Crystal, Space group, Case, Functional, Remark, Result, measured
Sr2Fe2O5, Ima2, -, r2SCAN+U, -, bulk modulus B_0 128 GPa, -
monoclinic CaAl5P3, No. 11, -, r2SCAN meta-GGA, -, average volume per atom 20.0 Å3/atom, -
monoclinic MgMo2O7 (magnesium dimolybdate), No. 14, -, HSE06 hybrid DFT, -, calculated bandgap 5.11 eV, -
Ag4ZnS3, Pm, -, r2SCAN+rVV10, -, mass density 6.24 g/cm3; formation energy with respect to competing phases 35 meV per atom; atomisation energy per atom 3.24 eV per atom, -
cubic Fe3ZnAl4, No. 229, -, DFT (PBEsol), -, formation enthalpy -0.25 eV per atom, -
SnSF2, P4/nmm, -, r2SCAN meta-GGA, -, calculated minimum direct band gap 2.98 eV, -
orthorhombic RhRu2O6, No. 58, -, r2SCAN meta-GGA, -, average volume per atom 10.4 Å3/atom, -
trigonal Mg3NiAlMo6N12 (2-1-12), No. 149, -, r2SCAN meta-GGA, -, workfunction 4.35 eV, -
orthorhombic ordered CdTe0.5Se0.5, No. 33, -, r2SCAN+rVV10, -, mass density 5.71 g/cm3; formation energy with respect to competing phases 7 meV per atom; atomisation energy per atom 2.58 eV per atom, -
monoclinic Ga2RuO5, No. 10, -, r2SCAN meta-GGA, -, formation enthalpy -1.72 eV per atom, -
tetragonal GaHfTaN4, No. 76, -, r2SCAN meta-GGA, -, calculated bandgap 0.59 eV, -
cubic BaVO3, -, -, r2SCAN meta-GGA, -, shear modulus μ 109 GPa; E 274 GPa, -
monoclinic ZnSnS, No. 4, -, r2SCAN+rVV10, -, average volume per atom 24.8 Å3/atom, -
α-nickel(II) sulfide, No. 194, -, r2SCAN meta-GGA, -, largest site-resolved magnetic moment 1.21 Bohr magnetons; volume magnetization μ_0M 0.00 T; energy of the lowest non-ferromagnetic order relative to the ferromagnetic state -271 meV per magnetic atom, "ordered moment 1.45 μB (powder, for Ni, 4.2 K, neutron diffraction)"
orthorhombic Mo2Si2O7, No. 43, -, r2SCAN+U, -, mass density 4.63 g/cm3; formation energy with respect to competing phases 75 meV per atom, -
triclinic AuSn2SiAs3, No. 2, -, r2SCAN+rVV10, -, formation enthalpy 0.02 eV per atom, -
CuAuSe, C222, -, r2SCAN+rVV10, -, magnetization M 0.00 μB/atom, -
tetragonal VMn3C, No. 123, -, r2SCAN meta-GGA, -, largest site-resolved magnetic moment 3.79 Bohr magnetons; volume magnetization μ_0M 0.00 T; absolute spin polarisation at the Fermi level 0.00 %; energy of the lowest non-ferromagnetic order relative to the ferromagnetic state -119 meV per magnetic atom, -
triclinic Cs8CrO5(N3)3F (101), No. 1, NM calculation, r2SCAN+rVV10, perhaps lowered by a distortion, surface formation energy 0.26 J/m², -
orthorhombic CrSeI, No. 59, transition: either, HSE06 fit to orders, -, mean-field magnetic ordering temperature from HSE06 energy mapping 311 K; Weiss temperature θ from exchange constants fitted to HSE06 spin-configuration energies 311 K; magnon bandwidth from HSE06 energy mapping 75 meV, -
tetragonal Rb2SrTc2O5F2, No. 139, -, HSE06 hybrid DFT, -, calculated minimum direct band gap 2.86 eV, -
trigonal Ni2Pd3, No. 164, -, r2SCAN meta-GGA, -, shear modulus μ 69 GPa; E 183 GPa, -
orthorhombic Zn3RuO5, No. 31, -, r2SCAN meta-GGA, -, mass density 6.15 g/cm3; formation energy with respect to competing phases 33 meV per atom; atomisation energy per atom 4.22 eV per atom; DOS at the Fermi level 0.14 per eV per atom, -
rhombohedral SrSiF6 (strontium hexafluorosilicate), No. 166, -, "G0W0 from r2SCAN, before the exciton", -, "calculated E_g (G0W0, no excitonic correction) 12.84 eV", -